* Hg2STe (Cm): PET-OMat-S (machine-learned potential) cell volume per atom 31.8 Å³ per atom
* WMo3Te8 (Imm2, no. 44), under an applied pressure of 3 GPa: optB88-vdW cell volume per atom 25.4 Å³ per atom
* BaB6 (Pm-3m, no. 221), under biaxial strain of -3.6% in the (110) plane: PET-OMAD-S+D3(BJ) (machine-learned potential) cell volume per atom 10.1 Å³ per atom; vs measured: unstrained BaB6 (Pm-3m): volume 11.11 Å³/atom (diffraction)
* bct Sn (I4/mmm), -3.6% uniaxial strain along [100]: MACE-MPA-0 (machine-learned potential) cell volume per atom 27.6 Å³ per atom; vs measured: unstrained Sn (I4/mmm): volume 29.51 Å³/atom (diffraction)
* Ge2Zn2SeTe3 (P4/mmm, no. 123): LDA cell volume per atom 22.8 Å³ per atom
* CuMnSb (I-4m2, no. 119), under biaxial strain of -2% in the (001) plane: PBE cell volume per atom 18.6 Å³ per atom
* AgAlSb4O12 (P2/m, no. 10): PBEsol cell volume per atom 11.9 Å³ per atom
* cubic AlLaO3, [110] axis strained uniaxially by +2%: r2SCAN cell volume per atom 11.0 Å³ per atom; vs measured: unstrained AlLaO3 (Pm-3m): volume 11.08 Å³/atom (diffraction)
* CoAl3 (Pm-3m, no. 221), [111] axis strained uniaxially by -1.5%: r2SCAN cell volume per atom 13.2 Å³ per atom
* SiSn (Cm, no. 8), under biaxial strain of +2% in the (001) plane: PBEsol cell volume per atom 21.4 Å³ per atom
* EuPdPtAs2 (P4/nmm, no. 129), under biaxial strain of +1.5% in the (001) plane: PBE cell volume per atom 20.1 Å³ per atom
* Mn4Ni3Pd (Im-3m, no. 229), under an applied pressure of 12 GPa: LDA cell volume per atom 11.0 Å³ per atom